Within HSE06, KScO₂ (I4̄2d, #122) is found to have a calculated direct band gap of 5.27 eV.

Within the RPA on formation and cohesion (on PBEsol's orbitals), LaYO₃ (R3c, #161) is found to have a RPA formation energy of -3.68 eV per atom.

Within r2SCAN, NiMnO₂ (Fd3̄m, #227) is found to have a ΔE_f of -1.5 eV per atom.

Within r2SCAN, B₅SeS₄ (C2/m, #12) is found to have a r2SCAN electronic dielectric constant of 5.33.

Fe₂OF₃ (Amm2, #38) was studied in r2SCAN+U, where its volume equals 12 Å³/atom.

Within r2SCAN, NaTiVO₄ (P2₁/m, #11) is found to have a volume of 12 Å³/atom.

U2B2N (R-3m) was studied in r2SCAN, where its volume equals 12 Å³/atom.

Within r2SCAN+U, AlVO₄ (Imma, #74) (no spin) is found to have a ΔE_f of -2.7 eV per atom.

NaHS (R3m, #160) was studied in r2SCAN, where its calculated direct band gap equals 3.94 eV.

Cs₂SrCaBi₂ (Pmc2₁, #26) was studied in r2SCAN+rVV10, where its mass density equals 5.22 g/cc, its decomposition energy ΔE_d (compound minus competing phases) equals 32 meV per atom and its E_coh equals 2.69 eV per atom.

RbScO₂ (P6₃/mmc, #194) was studied in G₀W₀@r2SCAN (with r2SCAN's spin-orbit coupling added), where its calculated minimum direct band gap (G0W0+SOC) equals 6.38 eV and its calculated E_g,dir − E_g (G0W0+SOC) equals 0.49 eV.

K₂CuVSe₄ (Fddd, #70) was studied in PBE, where its ΔE_f equals -0.9 eV per atom.

Mn₂Zn₄As₂Te₃ (I4̄m2, #119) was studied in r2SCAN+rVV10, where its volume equals 24 Å³/atom.

CaUSn₆ (Fm3̄m, #225) was studied in PBE, where its ΔE_f equals -0.3 eV per atom.

Mo₂Te₃Se (R3m, #160) was studied in r2SCAN+rVV10, where its net magnetic moment μ equals 0.0 Bohr magnetons per atom.

Cs₂NaTlF₆ (Fm3̄m, #225) was studied in r2SCAN+rVV10, where its volume equals 18 Å³/atom.

Sr₅TeS₄ (R3̄m, #166) was studied in r2SCAN, where its ΔE_f equals -2.4 eV per atom.

Within r2SCAN, Ta₂Mn₃Fe (P6₃/mmc, #194) is found to have a net magnetic moment μ of 0.0 Bohr magnetons per atom.

Within r2SCAN+rVV10, Rb₂PdCl₄ (P4/mmm, #123) is found to have a compression modulus of 15 GPa.

CsLuHf₂O₆ (P3̄m1, #164) was studied in HSEsol, where its calculated direct band gap equals 4.31 eV, its calculated energy gap including spin-orbit interaction equals 4.12 eV, its mass density equals 9.41 g/cc and its decomposition energy ΔE_d (compound minus competing phases) equals 121 meV per atom.

Experimentally, SrI2 (Pbca) has a volume of 41.45 Å³/atom (diffraction). Within r2SCAN+rVV10, SrI₂ (I4/m, #87) is found to have a volume of 55 Å³/atom.

Within r2SCAN, NbBeGe (Pnma, #62) is found to have a mass density of 7.22 g/cc, an E_coh of 5.01 eV per atom and a density of states at the Fermi level of 0.41 per eV per atom.

Na₂GeO₂Te (P2₁, #4) was studied in r2SCAN, where its volume equals 22 Å³/atom.

Within the RPA on formation and cohesion (on PBEsol's orbitals), cubic Ca₂Sn (remark: from white Sn) is found to have a RPA formation energy of -0.69 eV per atom.